Computed values

Calculations on a nanosheet of V2S3Se (+1% in-plane biaxial strain) with r2SCAN yield a mean nearest-neighbour distance of 2.389 Å, a vertical distance between the top and bottom atoms of 3.109 Å, a smallest first-neighbour distance of vanadium of 2.362 Å and a longest V–neighbour distance in the first coordination sphere of 2.509 Å. With PBEsol, we obtain for Ta3VSe10 (Amm2) (external pressure of 1.5 GPa) a mean atomic volume of 29.6 A^3/atom. Calculations on Hf2Ag (I4/mmm) with MACE-MPA-0 (machine-learned potential) (remark: without LO-TO splitting) yield an ω_max(Γ) of 147 1/cm. With MS2, we obtain for cubic perovskite BaCrO3 (Pm-3m) (remark: not the ground state) a mean atomic volume of 11.9 A^3/atom. Calculations on ZnSiO3 (Imm2) (-1% biaxial strain in the (010) plane) with PET-OMat-S (machine-learned potential) yield a ΔE vs. the undeformed cell of 2.880 meV atom⁻¹ and an average in-plane stress (σ_xx + σ_yy)/2 (tensile > 0) of -5.227 GPa. With PBE0@PBE, we obtain for AlTaO4 (C2/m) a calculated band gap of 6.67 eV. With r2SCAN, we obtain for a nanosheet of HfSnSSe3 (+1.5% in-plane biaxial strain) a ΔE vs. the undeformed cell of 4.320 meV atom⁻¹ and an average in-plane stress σ_2D (+ tensile, − compressive) of 1.159 N/m. With revPBE+D3(BJ), we obtain for CsPbI2Br (Pmmm) (started as Pmmm) a mean atomic volume of 43.7 A^3/atom. In experiments on CsPbI2Br (P21/m), the volume is 48.16 Å³/atom (295 K, diffraction). With MACE-MPA-0 (machine-learned potential), we obtain for WMoO6 (P4cc) (-0.8% (001) biaxial strain) a ΔE vs. the undeformed cell of 0.879 meV atom⁻¹ and an average in-plane stress (σ_xx + σ_yy)/2 (tensile > 0) of -1.240 GPa. With PET-OMat-S (machine-learned potential), we obtain for HfPdAl (F-43m) (constrained to the HfAuAl lattice) a lowest zone-center optical phonon frequency (negative if imaginary) of 141.9 1/cm. Calculations on Sn2Si4C5Ge (P3m1) (+3% (0001) biaxial strain) with PBE yield a mean atomic volume of 14.7 A^3/atom. With GLLB-SC, we obtain for PbGeO2 (Cm) a directionally averaged hole effective mass (harmonic mean) of 2.513 m_0. With HSEsol, we obtain for VAlO3 (R3c) (spins alternating (0001) planes) a highest spin moment of any atom of 1.526 μ_B. With GFN1-xTB (tight binding), we obtain for NbMo3S8 (P-6m2) (+1.5% uniaxial strain along [0001]) (remark: doubtful: it relaxed to a cell whose proportions differ from the given one's by over 8%) a mean atomic volume of 17.6 A^3/atom. Calculations on β-trisilicon tetranitride with PBE+D3(BJ) yield a ΔH_f of -1.29 eV per atom. In experiments on it, the formation enthalpy is -828 kJ/mol (powder, 298.15 K, fluorine combustion calorimetry). With WC, we obtain for Mo4SeTe7 (Pm) (+3% (001) biaxial strain) a directionally averaged hole effective mass (harmonic mean) of 1.415 m_0. With HSE06, we obtain for a nanosheet of Bi2Sb2SeTe5 (remark: doubtful) a CBM depth below vacuum of 4.39 eV. Calculations on sulvanite-type copper tantalum sulfide with PET-OMAD-S (machine-learned potential) yield a longitudinal wave velocity of the polycrystalline aggregate of 3.795 km s⁻¹, a speed of sound (shear waves, polycrystal) of 2.177 km s⁻¹ and a Debye temperature from elastic constants of 265.0 K. With HSE06@PBE, we obtain for ZrSi3O8 (Fmm2) (uniaxially strained by -3% along [001]) a calculated min. direct gap of 6.619 eV. Calculations on SnBiBr (P3m1) with optB88-vdW (remark: doubtful) yield an electronic density of states near the Fermi level (within about 0.2 eV) of 0.433 states/eV per atom. With PBEsol, we obtain for InGa3Al2N6 (R3) (-3% biaxial strain in the (0001) plane) an effective mass of electrons of 0.21 m_0. Calculations on Sr2NbInO6 (Fm-3m) (external pressure of 3 GPa) with LDA yield a calculated band gap of 3.63 eV. With PBE, we obtain for Li2RhPtGa4 (R-3m) (-1% (0001) biaxial strain) a mean atomic volume of 14.3 A^3/atom. Calculations on In4YSb3N8 (P3m1) with PBEsol yield an electronic density of states near the Fermi level (within about 0.4 eV) of 0.162 states/eV per atom.